Simulation summary

We ran PET-OMAD-S (machine-learned potential) on ordered HgSe0.5Te0.5 (P-4m2, No. 115) and found that its G_Hill is 12.46 GPa, its Young's modulus (Voigt–Reuss–Hill average) is 34.22 GPa, its C11 is 69.54 GPa, its C12 is 26.58 GPa, its C13 is 39.88 GPa and its C33 is 54.14 GPa.

When Al2NP (P3m1, No. 156) is calculated with PET-OMAD-S (machine-learned potential), the G_Hill is 45.11 GPa, the Young's modulus (Voigt–Reuss–Hill average) is 119.6 GPa, the C11 is 166.2 GPa, the C12 is 78.71 GPa, the C13 is 79.15 GPa and the C33 is 232.5 GPa.

We ran GFN1-xTB (tight binding) on SnGe (F-43m) (at 4 GPa) and found that its G_Hill is 21.04 GPa, its Young's modulus (Voigt–Reuss–Hill average) is 58.22 GPa, its C11 is 102.5 GPa, its C12 is 73.77 GPa and its C44 is 27.14 GPa.

We ran rigid-ion Morse (force field) on ordered Mg0.5Zn0.5O (P3m1, No. 156) and found that its G_Hill is 34.36 GPa, its Young's modulus (Voigt–Reuss–Hill average) is 94.94 GPa, its C11 is 190.8 GPa, its C12 is 126.3 GPa, its C13 is 110.3 GPa and its C33 is 147.1 GPa.

When SrAlP (P4/nmm, No. 129) is calculated with SevenNet-l3i5 (machine-learned potential), the G_Hill is 20.50 GPa, the Young's modulus (Voigt–Reuss–Hill average) is 53.26 GPa, the C11 is 74.99 GPa, the C12 is 40.88 GPa, the C13 is 14.65 GPa and the C33 is 107.2 GPa.

We ran SevenNet-l3i5 (machine-learned potential) on CoRu2Ni (Cm, No. 8) and found that its G_Hill is 67.60 GPa, its Young's modulus (Voigt–Reuss–Hill average) is 184.4 GPa, its VRH Poisson's ratio is 0.364, its longitudinal sound velocity vl (polycrystalline) is 5.423 km/s, its transverse elastic wave velocity in the polycrystal is 2.506 km/s and its Debye temperature from elastic wave velocities is 363.8 K.

We ran PET-OMat-S (machine-learned potential) on Co2PSb (P-6m2) and found that its G_Hill is 49.42 GPa, its Young's modulus (Voigt–Reuss–Hill average) is 133.8 GPa, its C11 is 209.7 GPa, its C12 is 125.7 GPa, its C13 is 120.9 GPa and its C33 is 217.1 GPa.

We ran PBEsol on wurtzite HgSe (P63mc) (remark: doubtful) and found that its G_Hill is 13.40 GPa, its Young's modulus (Voigt–Reuss–Hill average) is 36.96 GPa, its C11 is 70.00 GPa, its C12 is 46.22 GPa, its C13 is 36.14 GPa and its C33 is 81.41 GPa. When HgSe (F-43m) is measured, the shear modulus is 14.8 GPa (isotropic average of measured elastic constants).